Computed values

At the PBE0 level, SnSi5 [P3m1] (+1% biaxial strain in the (0001) plane, other dimensions held) shows a calculated Eg (direct) of 1.608 eV. According to GW (G₀W₀@PBEsol), MgZnO2 [R-3m] (-2% uniaxial strain along [0001]) has a calculated Eg (direct) of 5.069 eV. Measurements on MgZnO2 (alloy, P63mc) find a band gap of 4.5 eV (film). According to LAK, ScGa₂AlO₆ [Cm] ((100)-plane biaxial strain: +1.5%, cell clamped out of plane) has a calculated Eg (direct) of 3.433 eV. According to PBE0@PBE, ordered Hf₀.₂₅Zr₀.₇₅O₂ [P4̄m2] ((100)-plane biaxial strain: +2.25%, cell clamped out of plane) has a calculated Eg (direct) of 6.793 eV. At the DFT (LDA) level, GeSiN2O [Cm] (-1% biaxial strain in the (001) plane) shows a calculated Eg (direct) of 3.646 eV. According to SCAN, a two-dimensional crystal of BiSbTe₃ has a calculated Eg (direct) of 0.995 eV. According to PBEsol0, Sr₂ZrPbO₆ [Amm2] (same cell size and shape as Sr₂ZrTiO₆) has a calculated Eg (direct) of 4.622 eV. According to rev-vdW-DF2, AuI [P4₂/ncm] has a calculated Eg (direct) of 1.556 eV. At the GW (G₀W₀@PBEsol) level, Al₃BN₄ [P4̄3m] ((001)-plane biaxial strain: +3.6%) shows a calculated Eg (direct) of 4.193 eV. At the GW (G₀W₀@PBE) level, macedonite (PbTiO₃) ((100)-plane biaxial strain: +1.5%, cell clamped out of plane) shows a calculated Eg (direct) of 3.943 eV. According to LAK, ordered Sn₀.₂₅Ge₀.₂₅Si₀.₅O₂ [Immm] (-2% uniaxial deformation along [100]) has a calculated Eg (direct) of 3.591 eV. According to GW (G₀W₀@PBEsol), Ca₂AsCl [P3m1] has a calculated Eg (direct) of 2.502 eV. According to GW (G₀W₀@PBE), ZrSnO₄ [P4̄m2] has a calculated Eg (direct) of 2.933 eV. At the HSE06@PBE level, Ga₇Te₁₀ [R32] shows a calculated Eg (direct) of 1.626 eV. According to DFT-HSE06, ordered CdS₀.₂₅Se₀.₂₅Te₀.₅ [P3m1] (+1% uniaxial deformation along [0001]) has a calculated Eg (direct) of 0.673 eV. According to DFT-PBEsol, Y₂Al₃BN₆ [Cm] (same cell size and shape as In₂Al₃BN₆) has a calculated Eg (direct) of 2.007 eV.